Within GGA-PBE, Sr2MgWO6 (I4/m) (-0.8% uniaxial strain along [001]) (remark: doubtful) is found to have an average electron effective mass of 1.26 m₀.

Within r²SCAN, Ir2GaSn (P-6m2) (remark: doubtful: it includes the strain energy of another functional's geometry) is found to have a formation energy per atom of -0.26 eV/atom.

Within GGA-PBEsol, rhombohedral Cu3TaTe3Se (R3m) ((10-10)-plane biaxial strain: +2.4%, cell clamped out of plane) is found to have a mean nearest-neighbor separation of 2.504 Å, a minimum distance from Cu to its nearest neighbors of 2.438 Å and a maximum distance from Cu to its first-shell neighbors of 2.992 Å.

HgMg2SeTe2 (I-4m2) was studied in GGA-PBE, where its atomic volume equals 32.5 Å³ per atom.

Within GGA-PBE, orthorhombic CdZnSnO4 (Pmma) ((001)-plane biaxial strain: -0.8%) is found to have a ΔE vs. the undeformed cell of 1.047 meV atom⁻¹ and a ⟨σ∥⟩ (tension positive) of -1.433 GPa.

GeSi4C5 (I-4m2) (+0.8% biaxial strain in the (001) plane) was studied in GGA-PBE, where its calculated lowest direct bandgap equals 1.569 eV.

Within GGA-PBEsol, Mg4TiSiO8 (F-43m) (remark: without LO-TO splitting) is found to have a highest phonon wavenumber at q = 0 (without LO–TO splitting) of 803 1/cm.

trigonal ScInN2 (P3m1) ((0001)-plane biaxial strain: -3%) was studied in GGA-PBE, where its ΔE vs. the undeformed cell equals 20.20 meV atom⁻¹ and its ⟨σ∥⟩ (tension positive) equals -7.293 GPa.

tetragonal Sr2HfMnO6 (P4/mmm) (initially P4/mmm) was studied in DFT-LDA (remark: not the ground state), where its maximum site-projected spin moment equals 2.344 μ_B.

Experiment gives IrAs2 (P21/c) a volume of 17.34 Å³/atom (diffraction). iridarsenite (iridium diarsenide) (P21/c) was studied in GGA-PBEsol, where its atomic volume equals 17.5 Å³ per atom.

Within GGA-PBEsol, tetragonal Sr2TiPbO6 (I4/m) is found to have an atomic volume of 13.2 Å³ per atom.

orthorhombic GeSi2O6 (C222) ((100)-plane biaxial strain: +3.6%, cell clamped out of plane) was studied in GGA-PBEsol, where its calculated lowest direct bandgap equals 4.027 eV.

Within r²SCAN, tetragonal HfTiN2 (P4/mmm) is found to have a N(EF) of 0.399 states/eV per atom, an avg. Fermi velocity vF of 7.612 10⁵ m/s, an arithmetic mean of the Voigt and Reuss shear moduli of 180.6 GPa, a Young's modulus E in the Hill approximation of 446.5 GPa, an elastic stiffness constant C11 of 517.5 GPa and an elastic stiffness constant C12 of 199.9 GPa.

hexagonal MoFeSn (P63/mmc) was studied in GGA-PBEsol, where its total magnetic moment per atom equals 0.00 Bohr magnetons per atom.

Within GGA-PBE, InGa2ScN4 (P3m1) is found to have a density of 5.435 g/cm^3, a mean nearest-neighbor separation of 2.026 Å, a unit cell dimension a of 3.384 Å, a cell length c of 10.94 Å and an average nearest-neighbor distance at the 4-coordinate Sc site of 2.075 Å.

Within MACE-MPA-0 (machine-learned potential), ZrCuInBi (P4/nmm) (+2% biaxial strain in the (001) plane, other dimensions held) is found to have a ΔE vs. the undeformed cell of 10.15 meV atom⁻¹ and a ⟨σ∥⟩ (tension positive) of 3.531 GPa.